| Compound | Space group | Case | experiment | Functional | Volume [A^3/atom] |
|---|---|---|---|---|---|
| TiHfCN | C2/m, No. 12 | - | - | r2SCAN | 11.0 |
| ZnSiO3 | R3c | - | ZnSiO3 (C2/c): volume 11.05 Å³/atom (diffraction) | LAK | 8.5 |
| MoCo4Pt | F-43m | - | - | PET-OMat-S (machine-learned potential) | 12.1 |
| Zr2PdAuGa2 | P-6m2 | 1 + 1 superlattice | - | vdW-DF-cx | 17.4 |
| MnAlB | C2/m, No. 12 | - | - | HSE12s | 10.0 |
| L12 MnNi3 | Pm-3m | - | volume 11.60 Å³/atom (diffraction) | PBEsol | 10.8 |
| Hf2Al3 | Fdd2, No. 43 | - | - | MACE-MPA-0 (machine-learned potential) | 18.1 |
| cobalt distannide | I4/mcm, No. 140 | - | volume 18.42 Å³/atom (diffraction) | r2SCAN | 18.0 |
| GeSe2 | I-42d | - | - | SCAN | 28.0 |
| potassium gallium disulfide | C2, No. 5 | - | - | PBEsol | 30.0 |
| dinickel boride | P6_3/mmc, No. 194 | - | Ni2B (I4/mcm): volume 8.82 Å³/atom (diffraction) | SevenNet-0 (machine-learned potential) | 9.4 |
| ZrSnSi2O8 | I-4, No. 82 | periodic 1/1 multilayer | - | r2SCAN | 9.8 |